Compound & Symmetry & System & Functional & Remark & Result & observed \\
\hline
TiFeCoIn & F-43m & on the lattice of TiFeCoAl & DFT-PBEsol & - & elastic constant C44 150.1 GPa; maximum spin magnetic moment on a single atom 0.000 μ_B; ν (Hill average) 0.314; longitudinal acoustic velocity (polycrystalline average) 7.125 km/s; transverse wave speed c_T in a polycrystalline solid 3.708 km/s; Debye temperature from elastic wave velocities 542.7 K & - \\
Cu2HgSiSTe3 & #8 & - & SevenNet-0 (machine-learned potential) & without LO-TO splitting & highest optical phonon frequency at Γ 469 cm⁻¹ & - \\
Ti2Co3Al & P4/mmm & - & optB88-vdW+SOC & - & magnetic moment per atom 0.31 μB per atom & - \\
L10 CoPt & #123 & -0.75% equibiaxial strain in (001) & DFT-r2SCAN & - & D(E) averaged from about 0.2 eV below to about 0.2 eV above E_F 0.727 states/eV per atom; average Fermi velocity 4.678 10⁵ m/s; spin polarization near E_F -58.07 %; maximum spin magnetic moment on a single atom 2.152 μ_B; average in-plane stress (σ_xx + σ_yy)/2 (tensile > 0) -3.196 GPa & CoPt (P4/mmm): ordered moment = 1.7 μB (for Co, on a powder) \\
Li3MgRu4Zn4 & #8 & - & OFR2 & doubtful: it includes the strain energy of another functional's geometry & formation enthalpy 0.05 eV atom⁻¹ & - \\
alpha-TiCr2 & - & at a pressure of 16 GPa & r2SCAN+rVV10 & - & D(E) averaged from about 0.2 eV below to about 0.2 eV above E_F 0.477 states/eV per atom & - \\
NbSn & I4/mmm & - & DFT-r2SCAN & - & cell volume per atom 22.6 Å^3/atom & - \\
LaHfPO6 & #149 & at the lattice parameters of LaHfSbO6 & DFT (LDA) & - & hole effective mass m_h* harmonically averaged over directions 3.634 m_0 & - \\